We ran HSE06@PBE on MgZn3O4 in Amm2 (-2.4% uniaxial strain along [010]) and found that its calculated lowest direct bandgap is 2.971 eV. Experimentally, MgZn3O4 (alloy, P63mc) has a band gap of 3.83 eV (film, optical absorption).